Computed values

| formula | symmetry | case | theory | remark | result | expt. |
|---|---|---|---|---|---|---|
| HfSiO4 | F-43m, #216 | - | B3LYP | - | computed smallest direct gap 6.616 eV | - |
| rock-salt CdS | Fm-3m | - | GGA-PBE | - | volume 20.9 Å³ per atom | CdS (F-43m): volume 24.81 Å³/atom (diffraction) |
| YSc2N3 | P-3m1, #164 | +1.6% strain along [1-100], no Poisson relaxation | GGA-PBEsol | - | energy relative to the unstrained cell 3.692 meV/atom; uniaxial stress, positive in tension 5.921 GPa | - |
| ordered Ge0.5Si0.5O2 | Cmmm, #65 | ε_biax = +2.4% in the (001) plane | GGA-PBEsol | - | energy relative to the unstrained cell 11.96 meV/atom; mean in-plane stress, positive in tension 9.106 GPa | - |
| RbNaBi2F8 | P2/m, #10 | - | HSE06+D3(BJ)-ATM | - | computed band gap 5.99 eV | - |
| TiVSi2 | Pmm2, #25 | +2.4% (010) biaxial strain, out-of-plane dimension fixed | r²SCAN | - | density of states within about 0.4 eV of the Fermi level 0.658 states/eV per atom; mean in-plane stress, positive in tension 6.686 GPa | - |
| zinc-blende HfC | F-43m | -1.5% uniaxial strain along [001] | GLLB-SC | doubtful | electron effective mass 0.53 electron masses | - |
| Cd2MgSSe2 | I-4m2, #119 | - | GGA-PBE | doubtful | mean electronic relative permittivity 5.973; long-wavelength refractive index (mean over directions) 2.444 | - |
| RuCoNiSi6 | I4mm, #107 | - | TPSS | doubtful: it includes the strain energy of another functional's geometry | formation energy -0.37 eV per atom | - |
| AuGaCl4 | C2/m, #12 | - | PBE+D3(BJ) | - | formation energy -0.73 eV per atom | - |
| weberite-type Na2MgCrF7 | - | - | PBE+U | - | lattice constant a 7.266 Å; lattice constant b 10.38 Å; lattice constant c 7.536 Å | a = 7.15, b = 10.2, c = 7.39 Å (powder, on the paper's own axes) |
| ZrSi5N8 | Pm | on the lattice of GeSi5N8 | GFN1-xTB (tight binding) | - | hole mass (harmonic mean over directions) 2.231 m_e | - |
| MnPTe3 | C2/m, #12 | - | rev-vdW-DF2 | - | mean distance from the Te site to its first shell of neighbours 2.589 Å | - |
| Nb3V2N5 | Amm2 | - | GGA-PBEsol | - | density of states within about 0.2 eV of the Fermi level 0.148 states/eV per atom | - |
| AuCu3-type YSn3 | - | ε_[111] = -3.6%, uniaxial | DFT-LDA | - | mean Fermi velocity 6.858 10⁵ m/s | - |
| ordered W0.5Mo0.5N | Pmm2, #25 | ε_[100] = -0.75%, uniaxial | r²SCAN | - | computed band gap 0.00 eV | - |